We ran DFT-LDA on the (11-20) surface of CrMnTe2 (P-3m1) (8.2 Å film) and found that its N(E) within ~0.2 eV of E_F is 0.551 states/eV per atom, its spin polarisation in the vicinity of the Fermi level is -0.53 % and its max. atomic spin moment m_s is 4.220 Bohr magnetons. We ran DFT (PBEsol) on a (001) thin film of TiSi2 (about 9 Å thick, with Hf for the outermost Ti) and found that its work function Φ is 3.68 eV. We ran DFT (PBEsol) on the (10-11) surface plane of OsPt4 (R-3m) (7.1 Å film) and found that its work function Φ is 5.63 eV. We ran AM05 on ordered AgI0.5Br0.5 (P4/mmm) and found that its energy of mixing ΔE_mix (reference states: AgBr and AgI, both in space group Fm-3m) is 3.229 meV atom⁻¹. We ran rSCAN on the neutral C self-interstitial in Zr2CN (P4/mmm) (32-atom cell, from the pure elements) (remark: doubtful: it includes the strain energy of another functional's geometry) and found that its ΔE_f is 4.52 eV. When Sb replacing vanadium in Ca3VCAs2 (P-6m2) (1 in 4) is calculated with DFT (PBEsol), the substitution energy E_sub is -1.24 eV. We ran HSE06@PBE on the (110) surface plane of zinc-blende GaP (3.8 Å film) and found that its valence band maximum below the vacuum level is 6.03 eV. When the (110) surface of GaP (F-43m) is measured, the ionisation energy is 6.01 eV ((110) face). We ran r2SCAN meta-GGA on the (110) surface of antifluorite K2O (Fm-3m) (4.5 Å film) and found that its ⟨d_NN⟩ is 2.560 Å, its slab thickness between the outermost nuclei is 2.368 Å and its closest atom–atom distance is 2.560 Å.